formula & space group & system & method & remark & result & measured \\
\hline
orthorhombic Mg$_3$SSe$_2$ & Imm2, no. 44 & Cu dopant on a Mg site (next to 1 S and 3 Se), on 1 of 15 sublattice sites & DFT-PBEsol & - & lattice constant a 4.060 Å; lattice constant b 12.31 Å; lattice constant c 5.881 Å; mean distance from the doped site to its 4 nearest neighbours 2.383 Å; change in volume per atom -1.570 % & - \\
NiAs-type MgTe & P63/mmc & (10-10) surface, 18.1 Å film & SevenNet-l3i5 (machine-learned potential) & - & surface energy 0.3 J/m2 & - \\
(110) B19 TiAu surface & - & 6.1 Å slab & DFT-PBEsol & - & surface energy 1.8 J/m2 & - \\
YTaSe5S & Pm & - & r²SCAN+D3(BJ) & - & formation energy -1.0 eV/atom & - \\
ScHf5 & P-62m & Zr substituting for Sc, 1 in 6 & DFT-PBEsol & - & substitution energy 0.0 eV & - \\
CsCdBr3 & P63/mmc & - & DFT-PBE & - & volume 37 Å³/atom & CsCdBr3 (P63mc): volume 34.87 Å³/atom (293 K, diffraction) \\
GeBi2Te4 & R3m & sheet, 1 layer & DFT (LDA) & doubtful & electron affinity 5.0 eV & - \\
orthorhombic SnSi$_3$CGe$_3$ & Pmm2, no. 25 & Ga dopant on a Sn site, on 1 of 4 sublattice sites & DFT (LDA) & - & density of states within about 0.4 eV of the Fermi level 0.151 states/eV per atom & - \\